Hf-Zr-Ag compound HfZrAg2, film, in (110) orientation,, about 7 Å thick by r2SCAN meta-GGA => work function 4.18 eV
Cd6MgMnS4Se4 in P2/m by vdW-DF2 => formation energy -0.63 eV/atom
Co-Ni-Cu compound CoNi3Cu3 in R3m, (11-20) surface plane, 6.2 Å film by GAM => magnetic moment 0.55 μB/atom
lithium gold sulfide (LiAuS2) in C2/m, (100) surface plane, 16.8 Å film by DFT (PBEsol) => surface energy 0.24 J/m2
hafnium silicide (HfSi) in Fm-3m by DFT-LDA => volume 18.1 Å³/atom [experiment: HfSi (Pnma): volume 16.97 Å³/atom (diffraction)]
chalcopyrite ZnGeAs2, Re substituting for Zn (Re(Zn)), 1 in 8 by AM05 (remark: doubtful: it includes the strain energy of another functional's geometry) => substitution energy 2.74 eV
Ca-Y-Pd compound Ca3YPd4 in P4/mmm by DFT (PBEsol) => density of states within about 0.4 eV of the Fermi level 0.411 states/eV per atom
Mg2NiS3O in Amm2 by r2SCAN meta-GGA => mean distance from S to its 4 nearest neighbours 2.457 Å
Cd5STe4(11-20) surface in R3m, 9.0 Å film by DFT (PBEsol) => surface energy 0.24 J/m2
gadolinium iron boride (GdFe2B2) in I4/mmm, (101) surface plane, 6.7 Å film by DFT (PBEsol) => surface energy 2.46 J/m2
tin hafnium fluoride (Sn2HfF8) in C2/m by rVV10 => lattice constant a 10.35 Å, lattice constant b 7.686 Å, lattice constant c 4.983 Å, density 5.014 g/cm³, mean distance to the nearest neighbour 2.095 Å, β of the conventional cell 108.3 °
Au-Cu-Ga compound Au3Cu3Ga in P6_3/m, (0001) surface plane, 4.5 Å film by vdW-DF3-opt1 => density of states within about 0.2 eV of the Fermi level 0.330 states/eV per atom
Sr2CuO2ClBr(100) surface in I4mm, 7.9 Å film by r2SCAN meta-GGA => density of states within about 0.2 eV of the Fermi level 0.308 states/eV per atom
calcium titanium oxide (CaTi2O4) in Cmcm, Sr substituting for Ca (Sr(Ca)), 1 in 6 by r2SCAN meta-GGA => density of states within about 0.4 eV of the Fermi level 0.414 states/eV per atom
Cd2Zn2S3Se in R3m, Au substituting for Cd (Au(Cd)) (site 1 of 4), 1 in 12 by HSE06 hybrid DFT (remark: doubtful) => net spin moment of the cell 0.000 μB, largest spin moment on one atom 0.042 μB
Ir-Cu compound IrCu, film, in (100) orientation,, about 11 Å thick ({111} on the underlying cubic axes) by r2SCAN meta-GGA => work function 5.18 eV
Mg-La-Pd compound MgLa2Pd2 in P4/mbm, neutral vacancy on the Pd sublattice (V(Pd)), 30-atom cell, from the pure elements by DFT (PBEsol) => formation energy 1.73 eV
Na2PtS2 in Immm, (010) surface, 6.6 Å film by PET-OMat-S+D3(BJ) (machine-learned potential) => surface energy 0.58 J/m2
platinum palladium silicide (Pt2PdSi4) in R-3m, neutral Si interstitial (Si(i)), 28-atom cell by r2SCAN meta-GGA => density of states within about 0.4 eV of the Fermi level 0.269 states/eV per atom
tantalum ruthenium silicide (Ta2Ru3Si2) in R3m, neutral Si on the Ru site (Si(Ru)) (site 1 of 3), 28-atom cell by DFT (PBEsol) (remark: doubtful: the moment doesn't fit the electron count, so bands are partly filled on this k-mesh) => net spin moment of the cell 0.654 μB, largest spin moment on one atom 0.058 μB
CrMnIrSi, (110) film, about 8 Å thick, with Nb for the outermost Cr by PBEsol+DMFT => largest lasting moment of a d shell in the paramagnet 2.898 μB, largest instantaneous moment of a d shell 3.221 μB
Zr-Ni-Sn compound Zr2Ni2Sn in P4_2/mnm, neutral vacancy on the Ni sublattice (V(Ni)), 40-atom cell, from the pure elements by HSE06 hybrid DFT (remark: doubtful: it includes the strain energy of another functional's geometry) => formation energy 1.50 eV
LaSb in P4/mmm, (110) surface, 8.8 Å film by HSE06 hybrid DFT => work function 3.47 eV
scandium gallium aluminum nitride (ScGa2AlN4) in Cmmm, Ti substituting for Ga (Ti(Ga)), 1 in 8 by HSE06 hybrid DFT (remark: doubtful: a hybrid seldom loses a moment, so this one has probably kept a false state from its start) => computed widest gap near the Fermi level 2.293 eV, computed gap between filled and empty levels 0.000 eV, net spin moment of the cell 0.000 μB, largest spin moment on one atom 0.000 μB
Ca4Ag4Te4ICl3 in Cm by r2SCAN+D3(BJ) => density 4.888 g/cm³, mean distance to the nearest neighbour 2.837 Å, lattice constant a 26.41 Å, lattice constant b 4.463 Å, lattice constant c 7.736 Å, β of the conventional cell 95.59 °
Ti-Mo-Ni compound Ti2MoNi in Fm-3m by r2SCAN meta-GGA => volume 14.4 Å³/atom
vanadium nickel germanide (VNi2Ge), film, in (010) orientation,, about 8 Å thick (on the ordered crystal's own axes), with Pd for the outermost Ni by r2SCAN meta-GGA => work function 4.69 eV
HfTi3CrN4 in Cm by r2SCAN meta-GGA => volume 10.8 Å³/atom
La5PbSiO12 in C2 by HSE06 hybrid DFT => formation energy -2.84 eV/atom
Ti3VCo4 in P4/mmm by DFT (PBEsol) => lattice constant a 2.927 Å, lattice constant c 11.64 Å
InGa2As2Sb in Imm2 by MACE-MPA-0 (machine-learned potential) => bulk modulus 49 GPa
La2Ni4P3 in I-4m2 by DFT (PBEsol) => formation energy -1.01 eV/atom